DFT results

## HfNi3 (R-3m, No. 166)
r²SCAN+rVV10 results
E_form: -0.51 eV atom⁻¹
lab value: HfNi3 (P63/mmc): formation enthalpy -200 kJ/mol

## NbW2CN2 (P-6m2, No. 187)
PET-MAD-S 1.6 (machine-learned potential) results
E_form: -0.61 eV atom⁻¹